Simulation summary

HfTaNbZrO8 [Cmm2], +1% uniaxial strain along [100] by PET-OMat-S (machine-learned potential) -> volume per atom 12.7 Å³ per atom
α-CsPbI3 by DFT-r2SCAN -> volume per atom 51.2 Å³ per atom; vs experimental value: CsPbI3 (Pnma): volume 44.39 Å³/atom (293 K, diffraction)
Sr2ZrTiO6 [I4/m, #87] by PET-MAD-S 1.6+D3(BJ) (machine-learned potential) -> volume per atom 12.8 Å³ per atom
Pb2ZrHfO6 [R3m, #160], uniaxial strain ε = +0.8% along [0001] by DFT (LDA) -> volume per atom 14.0 Å³ per atom
PtBi2 [I4/mmm], +2% biaxial strain in the (001) plane by optB88-vdW -> volume per atom 27.2 Å³ per atom; vs experimental value: unstrained PtBi2 (Pa-3): volume 25.09 Å³/atom (diffraction)
GeSi3 [Fmm2] by PET-MAD-S 1.6 (machine-learned potential) -> volume per atom 21.9 Å³ per atom
BaAl2ZrO6 [P4/mmm, #123], at 2.5 GPa by rigid-ion Morse (force field) -> volume per atom 10.4 Å³ per atom
InF3 [R-3c, #167], at 8 GPa by DFT (LDA) -> volume per atom 11.9 Å³ per atom; vs experimental value: InF3 (R-3c) at ambient pressure: volume 15.19 Å³/atom (diffraction)